We ran SevenNet-0 (machine-learned potential) on ZnCdV2O7 [C2] and found that its elastic-constant Debye temperature TD is 261.2 K.
We ran HSE06 on Mg3Al2O6 [R3m] and found that its calculated width of the largest electronic gap close to EF is 5.438 eV and its calculated energy gap between occupied and unoccupied states is 5.438 eV.
When the neutral Vac_Ta defect in Ta2O5 [Cmmm] (28-site supercell) is calculated with PBEsol, the mean outward relaxation of the nearest neighbours around the defect is -0.089 angstrom and the maximum host-atom displacement Δr_max is 1.294 angstrom.
When the (0001) surface plane of 4H-Ag [P63/mmc] (7.2 Å thick layer) is calculated with PBE, the average nearest-neighbor distance is 2.922 angstrom, the slab thickness between the outermost nuclei is 4.787 angstrom and the min. internuclear distance is 2.922 angstrom.
When orthorhombic PtSi [Pnma] is calculated with PBE, the electronic DOS in a window of about ±0.2 eV centered on the Fermi energy is 0.221 states/eV per atom.
We ran r²SCAN+rVV10 on MgZn4O5 [Cm] (remark: doubtful: it includes the strain energy of another functional's geometry) and found that its ΔEf is -1.9 eV/atom.
When bulk InS (Pnnm) is measured, the smallest direct gap is 2.45 eV (single crystal, 290 K, electroreflectance). We ran HSE06@PBE on a free-standing 2D crystal of InS [P63/mmc] (N = 2 layers) and found that its calculated min. direct gap is 2.203 eV.
When Mn3Sn [P63/mmc] is calculated with PBEsol, the lattice parameter a is 5.366 angstrom, the c-axis lattice parameter is 4.248 angstrom, the crystal density is 8.887 g/cm³, the average nearest-neighbor distance is 2.495 angstrom and the min. internuclear distance is 2.430 angstrom.